Calculated properties

Crystal	Symmetry	Case	Theory	Remark	Result	experiment
monoclinic Mo₅S₃Se₇	Cm, no. 8	atomically thin sheet, 1 layer	r2SCAN+D3(BJ)	-	hole effective mass mh* harmonically averaged over directions 0.594 m0	-
cubic antiperovskite Ca₃GeO	-	-	HSE06	-	calculated max. energy gap near EF 0.518 eV; calculated electronic gap between occupied and empty levels 0.518 eV	Ca3GeO (Imma): band gap 0.8 eV (powder, diffuse reflectance)
MgCu2O3	Pmmn	Ag substituting for Cu, 1 in 16	r2SCAN+rVV10	-	density of states within about 0.4 eV of the Fermi energy 0.333 states/eV per atom	-
Ti4AgZn	P4/mmm	-	SCAN+rVV10	-	average volume per atom 16.3 Å³ per atom	-
rhombohedral CaSb₂Ti	R3m, no. 160	substitutional Ag on the Ca site, 1 in 7	PBEsol	-	density of states within about 0.4 eV of the Fermi energy 0.505 states/eV per atom	-
tetragonal PdTaZn₂	P4/mmm, no. 123	(110) facet, 4.1 Å film	HSE06	-	calculated band gap 0.00 eV	-
monoclinic Sb₃Se₄	C2/m, no. 12	-	r2SCAN+D3(BJ)	doubtful: the cell's symmetry or starting geometry may have kept it from a lower structure	cell parameter a 7.467 angstrom; cell parameter along the b axis 3.902 angstrom; c 12.95 angstrom; calculated density 6.039 g/cc; angle β between the conventional lattice vectors a and c 96.96 °; mean layer spacing 12.86 angstrom	-
thortveitite-type Sc2Ge2O7	C2/m	Ir substituting for Ge, 1 in 6	PBEsol	-	cell spin magnetic moment 1 Bohr magnetons; highest spin magnetic moment among all atomic sites 0.426 Bohr magnetons	-
orthorhombic Au₃Ca₂Y	Cmmm, no. 65	(010) facet, 22.8 Å film	r2SCAN	-	work function Φ 2.95 eV	-
monoclinic Au₂Pd₃Sn₂	C2/m, no. 12	(001) facet, 19.6 Å film	r2SCAN	-	work function Φ 4.56 eV	-
δ-Al₃Pd₂	-	substitutional Ge on the Pd site, 8.33% Ge	MS1	-	density of states within about 0.4 eV of the Fermi energy 0.206 states/eV per atom	-
trigonal Ge₇Nb₁₀	P3̄1m, no. 162	neutral Ge monovacancy (6-fold site), 34-atom cell, Ge-rich	HSE06	doubtful: it includes the strain energy of another functional's geometry	E_form 1.74 eV	-
monoclinic zinc sulfide (ZnS)	Cm, no. 8	substitutional Ge on the S site (site 4 of 5), 1 in 20	r2SCAN+D3(BJ)-ATM	doubtful	cell spin magnetic moment 0.222 Bohr magnetons; highest spin magnetic moment among all atomic sites 0.053 Bohr magnetons	-
L12-ordered Fe₃Pt	-	substitutional Sn on the Fe site, 1 in 24	r2SCAN	doubtful: the cells may differ in a second way, such as a distortion that only some of them made, so their differences needn't come from the stated change	substitutional energy 0.01 eV	-
monoclinic Ag₂La₃SrZn₂	Cm, no. 8	-	PET-MAD-S 1.6 (machine-learned potential)	-	K0 38 GPa	-
cubic Ta₃V	Fm3̄m, no. 225	(110) facet, 6.8 Å film	r2SCAN	-	work function Φ 4.86 eV	-
tetragonal Ag₄Mg₅Zn	P4/mmm, no. 123	(101) facet, 9.8 Å film	r2SCAN+rVV10	-	work function Φ 3.79 eV	-
orthorhombic As₄In₅N	Imm2, no. 44	-	BLYP	-	density of states within about 0.4 eV of the Fermi energy 0.059 states/eV per atom	-
tetragonal Mg₅Pd₄Sn	P4/mmm, no. 123	(110) facet, 8.8 Å film	r2SCAN+D3(BJ)-ATM	-	density of states within about 0.2 eV of the Fermi energy 0.354 states/eV per atom	-
tetragonal As₄CdSi₂Zn	I4̄, no. 82	substitutional Hg on the Zn site, 1 in 8	PBEsol	-	calculated max. energy gap near EF 0.728 eV; calculated electronic gap between occupied and empty levels 0.728 eV	-
La4Zn4SiGe3	Imm2	-	r2SCAN	-	density of states within about 0.4 eV of the Fermi energy 0.554 states/eV per atom; shear modulus (VRH average) 59.40 GPa; modulus of elasticity (Hill average) 142.3 GPa; enthalpy of mixing ΔH_mix from the P63/mmc end members LaZnSi and LaZnGe -0.259 meV per atom; VRH Poisson's ratio 0.198; longitudinal sound speed in the polycrystalline material 4.962 km s⁻¹	-
rhombohedral Mg₃Rh₄Ti	R3̄m, no. 166	(112̄0) facet, 10.9 Å film	vdW-DF-C09	doubtful: it includes the strain energy of another functional's geometry	γ_surf 2.13 J/m^2	-
Sc2Rh4Ag2B	I4/mmm	-	PBEsol	-	C33 264.7 GPa; C44 61.55 GPa; VRH Poisson's ratio 0.329; longitudinal sound speed in the polycrystalline material 5.421 km s⁻¹; S-wave velocity of the polycrystalline material 2.739 km s⁻¹; Debye temperature ΘD from the average sound velocity 374.5 K	-
tetragonal InPd₂Ti₂	P4/mbm, no. 127	(100) facet, 3.7 Å film	HISS	-	work function Φ 4.01 eV	-
tetragonal AuBr₆Cs₂Cu	I4/mmm, no. 139	(100) facet, 3.8 Å film	PBEsol	-	γ_surf 0.16 J/m^2	-
tetragonal CrGa₆Ti	P4/mmm, no. 123	-	PBEsol+DMFT	-	largest long-lived d-shell local moment in the paramagnetic state 1.943 Bohr magnetons; largest instantaneous d-electron local moment 2.688 Bohr magnetons	-
tetragonal digallium pentatelluride (Ga₂Te₅)	I4/m, no. 87	substitutional Cu on the Te site (4-fold site), 1 in 20	r2SCAN	-	cell spin magnetic moment 1 Bohr magnetons; highest spin magnetic moment among all atomic sites 0.242 Bohr magnetons	-
SnGeSi8	Cm	-	GFN1-xTB (tight binding)	-	average volume per atom 23.0 Å³ per atom	-
InAlN2	Pna21	(010) surface, 10.0 Å film	PBEsol	-	calculated band gap 1.30 eV	Al0.5In0.5N (alloy, wurtzite, P63mc): optical gap 2.56 eV (film, sputtered on sapphire, degenerate n-type 10^20-10^21 cm-3, Burstein-Moss shifted)
Pt8Ga	I4/mmm	-	PET-OMat-S (machine-learned potential)	without LO-TO splitting	highest phonon wavenumber at q = 0 (without LO–TO splitting) 168 cm-1	-
orthorhombic N₄YZr₃	Cmmm, no. 65	neutral Zr monovacancy (site 1 of 2), 32-atom cell, from the pure elements	LDA	doubtful: it includes the strain energy of another functional's geometry	E_form 5.26 eV	-
Mo₂SeTe₃	-	atomically thin sheet	PBEsol	-	cell parameter a 3.325 angstrom; cell parameter along the b axis 6.278 angstrom; vertical height h between the lowest and highest atoms 3.901 angstrom	-